Calculated properties

crystal  space group  theory  volume [Å³/atom]  experiment
BI3  P63/m  rev-vdW-DF2  38  volume 38.48 Å³/atom (diffraction)
TmCoSi2  #63  r2SCAN  16  -
Sc2IrO6  P321  r2SCAN  12  -
Pt5Te4  #14  r²SCAN+rVV10  22  -
VO(SeO3) (vanadyl selenite)  #14  r2SCAN  13  -
Ti3Zn2Al2  #139  r2SCAN  16  -
Li5Fe4Si6O20  #1  r²SCAN+U  12  -
ilmenite-type CuVO3  #148  r2SCAN  10  -
ThCo5  #191  r2SCAN  14  volume 14.43 Å³/atom (diffraction)
tetragonal calcium titanate  #140  r2SCAN  11  volume 11.76 Å³/atom (298 K, diffraction)
Mg2Au3Ga  #164  r2SCAN  17  -
TaPt2  #63  r2SCAN  16  volume 15.90 Å³/atom (diffraction)